First-principles data

cubic TiLaO3 (space group No. 221) by revTPSS -> V/N 12.2 Å^3/atom; vs expt.: volume = 12.05 Å³/atom (diffraction)
ordered AgSbSe0.5S2.5 (space group No. 8), 1.5 GPa by r2SCAN meta-GGA -> V/N 24.0 Å^3/atom
lanthanum iron nickel oxide La2FeNiO6 (space group No. 148) by DFT (PBEsol) -> V/N 11.2 Å^3/atom
lithium tantalum oxide Li7TaO6 (space group No. 146) by HSE06 hybrid DFT -> V/N 9.1 Å^3/atom
PuRh3 (space group Pm-3m), +3% biaxial strain in the (110) plane by MS-B86bl -> V/N 15.8 Å^3/atom; vs expt.: unstrained PuRh3 (Pm-3m): volume = 16.51 Å³/atom (diffraction)
triclinic MoMgSr2O6 by PET-OMat-S (machine-learned potential) -> V/N 12.7 Å^3/atom; vs expt.: volume = 12.29 Å³/atom (diffraction)
intermetallic Ba5Sn (space group No. 123) by DFT (PBEsol) -> V/N 51.0 Å^3/atom
ZrCoGa2 (space group Cmcm) by PET-OMat-S (machine-learned potential) -> V/N 15.6 Å^3/atom
C14 Co3Mo2Si by HSE06 hybrid DFT -> V/N 11.7 Å^3/atom
CaBaNH (space group No. 186) by HSE06 hybrid DFT -> V/N 19.3 Å^3/atom
intermetallic TiPt8 (space group No. 139), under uniaxial strain of -3% in the [110] direction by MEAM (force field) -> V/N 15.1 Å^3/atom; vs expt.: unstrained TiPt8 (I4/mmm): volume = 14.96 Å³/atom (diffraction)
yttrium copper germanide Y3Cu4Ge4 (space group No. 71), under uniaxial strain of -1.5% in the [001] direction by r2SCAN meta-GGA -> V/N 17.3 Å^3/atom
molybdenum arsenide MoAs (space group No. 194) by BEEF-vdW -> V/N 16.5 Å^3/atom
intermetallic CaV2In4 (space group No. 139) by PET-OMat-S (machine-learned potential) (remark: not the ground state) -> V/N 21.2 Å^3/atom
rubidium lutetium oxide RbLuO2 (space group No. 166) by optB88-vdW -> V/N 16.4 Å^3/atom; vs expt.: volume = 15.98 Å³/atom (diffraction)
copper mercury aluminum selenide CuHg2AlSe4 (space group No. 8) by PET-OMAD-S (machine-learned potential) -> V/N 24.7 Å^3/atom
gadolinium potassium sulfide GdKS2 (space group No. 166) by DFT (PBEsol) -> V/N 25.6 Å^3/atom; vs expt.: volume = 26.20 Å³/atom (303 K, diffraction)
intermetallic Hf2MoIn (space group No. 123) by MACE-MPA-0 (machine-learned potential) -> V/N 20.0 Å^3/atom
MoK2OCl5 (space group No. 107) by HSE06 hybrid DFT -> V/N 26.9 Å^3/atom; vs expt.: MoK2OCl5 (Pnma): volume = 25.21 Å³/atom (diffraction)
CO2 (space group No. 64), 1 GPa by rVV10 -> V/N 13.0 Å^3/atom; vs expt.: CO2 (Pa-3) at ambient pressure: volume = 14.82 Å³/atom (150 K, diffraction)
MnCoNi2Al4 (space group P4/mmm) by r2SCAN meta-GGA -> V/N 11.7 Å^3/atom
Mn6NiBi2 (space group P-62m), -3% biaxial strain in the (10-10) plane by HSE03 -> V/N 19.5 Å^3/atom
ordered Ti1.5Zr0.5BiP (space group No. 164), P3m1 chemical order, 4% hetero-pairs by PET-OMat-S (machine-learned potential) -> V/N 19.8 Å^3/atom
zirconium titanium tin selenide Zr2TiSn2Se10 (space group No. 156) by rev-vdW-DF2 -> V/N 24.9 Å^3/atom
Rb3PoF (space group Pm-3m) by r2SCAN meta-GGA -> V/N 34.9 Å^3/atom
cesium thallium tantalum chloride CsTlTaCl6 (space group No. 156), (0001) in-plane biaxial strain of -1.5% by MACE-MPA-0 (machine-learned potential) (remark: doubtful: it relaxed to a cell whose proportions differ from the given one's by over 8%) -> V/N 32.8 Å^3/atom
L12 SnPd3 (space group No. 221) by DFT-LDA -> V/N 15.3 Å^3/atom; vs expt.: volume = 15.71 Å³/atom (diffraction)
intermetallic YZnAl (space group No. 194), (0001) in-plane biaxial strain of -3.6% by DFT (PBEsol) -> V/N 19.3 Å^3/atom
Ga4NP3 (space group P3m1) by GFN1-xTB (tight binding) -> V/N 20.3 Å^3/atom
beryllium cadmium mercury selenide BeCdHgSe3 (space group No. 156), (0001) in-plane biaxial strain of -0.5% by PET-OMat-S (machine-learned potential) -> V/N 25.6 Å^3/atom
Al8N2P4SbAs (space group No. 38) by r2SCAN meta-GGA -> V/N 18.5 Å^3/atom
intermetallic PdNi6In3Sn2 (space group No. 164) by r2SCAN meta-GGA -> V/N 14.8 Å^3/atom